Computed values

Calculations on Na₂SbAsF₁₂ (R3̄) with r²SCAN yield an E_form of -2.66 eV atom⁻¹.
Calculations on Ga₂CaSrSi₂ (P6̄m2) with r²SCAN yield an E_form of -0.54 eV atom⁻¹.
Calculations on potassium lanthanum sulfide (P6₃/mmc) with r2SCAN+rVV10 yield an E_form of -2.19 eV atom⁻¹.
With r2SCAN+D4, we obtain for TeCl₄F₂ (I4/m) an E_form of -1.11 eV atom⁻¹.
With HSE06, we obtain for SrCuScSe3 (Cmcm) an E_form of -1.67 eV atom⁻¹.
Calculations on CaNaI₃ (R3c) with r2SCAN+rVV10 yield an E_form of -1.67 eV atom⁻¹.
Calculations on silver monobromide (Cmmm) with r²SCAN yield an E_form of -0.42 eV atom⁻¹. In the lab, AgBr (NaCl type, Fm-3m) shows a formation enthalpy of -100 kJ/mol.
Calculations on BaPb3S4 (R-3m) with r²SCAN yield an E_form of -1.09 eV atom⁻¹.
With r2SCAN+rVV10, we obtain for Sr4N2HCl (R-3m) an E_form of -1.28 eV atom⁻¹.
With r²SCAN, we obtain for BiInBa (P3m1) an E_form of -0.77 eV atom⁻¹.
Calculations on Au₃NaS₂ (Cccm) with r2SCAN+rVV10 yield an E_form of -0.34 eV atom⁻¹.
Calculations on AlGa₃Pt₄ (R3) with r²SCAN yield an E_form of -0.78 eV atom⁻¹.
With r2SCAN+rVV10, we obtain for CaTl₂S₂ (R3̄m) an E_form of -1.23 eV atom⁻¹.
With r2SCAN+rVV10, we obtain for SrCu (P63/mmc) an E_form of -0.05 eV atom⁻¹.
With r²SCAN, we obtain for Pd₂B (Pnnm) an E_form of -0.28 eV atom⁻¹.
With r²SCAN, we obtain for beta-platinic oxide (Pnnm) an E_form of -0.62 eV atom⁻¹. Experimentally, PtO2 (phase not stated) has a formation enthalpy of -134 kJ/mol (298 K).
Calculations on NaGeBr₃ (Cc) with r2SCAN+rVV10 yield an E_form of -1.04 eV atom⁻¹.
With r2SCAN+rVV10, we obtain for ZrCs₂I₂Cl₄ (I4/mmm) an E_form of -2.08 eV atom⁻¹.
With r²SCAN, we obtain for NaH (P63/mmc) an E_form of -0.25 eV atom⁻¹. In experiments on NaH (rock-salt, Fm-3m), the formation enthalpy is -13.7 kcal/mol (298 K).
Calculations on Ir₄Na₃Sb₄ (I4̄3m) with PBE yield an E_form of -0.24 eV atom⁻¹.
Calculations on TlTaS3 (Pnma) with r²SCAN yield an E_form of -0.96 eV atom⁻¹.
With r²SCAN, we obtain for PbIn₂TlBa (I4̄m2) an E_form of -0.43 eV atom⁻¹.
With optB88-vdW, we obtain for demicheleite-(Cl) (BiSCl) (Pnma) an E_form of -0.80 eV atom⁻¹. Experiment gives it a formation enthalpy of -208 kJ/mol, or -0.717 eV per atom (give or take 0.023, at 298 K, from decomposition pressures).
With r²SCAN, we obtain for TlLiI (P4/nmm) an E_form of -0.84 eV atom⁻¹.